Simulation summary

| Crystal | Space group | System | Method | Result | measured |
|---|---|---|---|---|---|
| bismuth orthoarsenate | I4_1/a, #88 | - | HSE06 hybrid DFT | static relative permittivity 38 | - |
| NaAlTe2 | I4/mcm, #140 | - | r2SCAN meta-GGA | mass per unit volume 4.31 g/cm³; formation energy with respect to competing phases 12 meV per atom; E_coh per atom 3.13 eV per atom | - |
| SnNbS2 | P6_3/mmc, #194 | - | r2SCAN meta-GGA | V/N 21 A^3/atom | volume = 20.78 Å³/atom (diffraction) |
| KNi3TlS2 | R-3m | - | r2SCAN meta-GGA | E_form -0.5 eV per atom | - |
| IrGa3 | P4_2/mnm, #136 | - | DFT (PBEsol) | mass per unit volume 9.58 g/cm³; total density of states (TDOS) at EF 0.05 per eV per atom | - |
| RuRh2Be | P4/mmm, #123 | - | r2SCAN meta-GGA | mass per unit volume 10.87 g/cm³; formation energy with respect to competing phases 39 meV per atom; E_coh per atom 5.52 eV per atom; total density of states (TDOS) at EF 0.48 per eV per atom | - |
| YNiAl3 | Pnma, #62 | - | r2SCAN meta-GGA | computed band gap 0.0 eV | - |
| HfSeS | R3m, #160 | - | a fit to the RPA's screening (on r2SCAN's bands) | screening parameter 1.28 Å⁻¹ | - |
| PtAg | P4/mmm, #123 | - | r2SCAN meta-GGA | E_form 0.0 eV per atom | - |
| cadmium tetrahydroborate | I4_1/acd, #142 | - | r2SCAN+rVV10 | Raman efficiency of the most intense line between 1500 and 3000 cm⁻¹ 285.3 10⁻⁹ per cm and steradian | - |
| Na2ZnGeO4 | Pc, #7 | - | r2SCAN meta-GGA | minimum direct band gap in r2SCAN (starting point of the model) 3.44 eV | - |
| trigermanium tetranitride | I-43d, #220 | - | DFT (PBEsol) | V/N 11 A^3/atom | - |
| HgAuPS4 | C2, #5 | - | r2SCAN+D4 | mass per unit volume 5.37 g/cm³ | - |
| Sr2Hg2U3O12 | P-3m1, #164 | - | HSE06 hybrid DFT | computed direct band gap 3.00 eV | - |
| RbLiHfSe3 | Cmcm, #63 | - | r2SCAN meta-GGA | high-frequency dielectric constant ε∞ 6.20; lowest optical phonon frequency 37 cm^-1; highest phonon frequency at Γ with the non-analytical term correction 459 cm^-1; refractive index for light polarised along the slowest principal axis 2.73; max. principal BEC of Hf 7.52 e | - |
| UTc3C | Pm-3m, #221 | (100) face | DFT (PBEsol) | surface energy 2.7 J m⁻² | - |
| KNbSiO5 | P4_1, #76 | - | DFT-LDA | computed band gap 3.5 eV | - |
| YOs2Si2 | I4/mmm, #139 | - | phonons alone in r2SCAN, at 300 K | r2SCAN electron mean free path at 300 K 7.3 nm | - |
| LiSrN | P4_2/mmc, #131 | - | r2SCAN meta-GGA | mass per unit volume 3.30 g/cm³; formation energy with respect to competing phases -16 meV per atom | - |
| Cd2InTe2I3 | P3m1 | - | r2SCAN+rVV10 | computed band gap 1.1 eV | - |
| Tl2Te3 | C2/c | - | r2SCAN+rVV10 | lowest zone-center optical phonon frequency 21 cm^-1; highest phonon frequency at Γ with the non-analytical term correction 147 cm^-1 | - |
| 2H-molybdenum(IV) telluride | - | - | HSE06 with spin-orbit coupling | minimum direct gap minus fundamental gap from HSE06 with spin-orbit coupling 0.24 eV; decrease in the HSE06 bandgap on including SOC 0.07 eV | - |
| Tl2SeO3 | Cc | - | optB86b-vdW | E_form -0.9 eV per atom | - |
| Na2Ag2I | R-3m, #166 | - | r2SCAN+rVV10, from the optical spectrum | Drude plasma frequency 3.82 eV | - |
| Rb2CeCl6 | Fm-3m | - | r2SCAN+rVV10 | V/N 30 A^3/atom | - |
| potassium tetrafluoroargentate | C2/m, #12 | - | r2SCAN meta-GGA | mass per unit volume 3.65 g/cm³; formation energy with respect to competing phases 18 meV per atom; E_coh per atom 3.11 eV per atom | KAgF4 (KBrF4 type, I4/mcm): density = 3.81 g/cm³ (powder, X-ray density) |
| La2ThAl | Cmcm, #63 | - | r2SCAN meta-GGA | magnetic moment per atom 0.0 μB per atom | - |
| Li2PtP2 | P4/mbm | - | r2SCAN meta-GGA | highest Γ-point phonon frequency without LO–TO splitting 488 cm^-1; lowest optical phonon frequency -239 cm^-1 | - |
| BaGa2I4 | I4/mmm, #139 | - | r2SCAN+rVV10 | computed direct band gap 1.92 eV | - |
| AsIO4 | P4/n, #85 | - | r2SCAN+D4 | mass per unit volume 4.65 g/cm³ | - |
| BaSn2S5 | Pccn, #56 | - | r2SCAN+rVV10 | magnetic moment per atom 0.0 μB per atom | - |
| Li2(BF4)(BH4) | P-4 | gap: G0W0 | the Bethe-Salpeter equation (on r2SCAN's bands, from G0W0's gap) | computed excitation energy of the lowest bright exciton (using the G0W0 quasiparticle gap) 9.33 eV | - |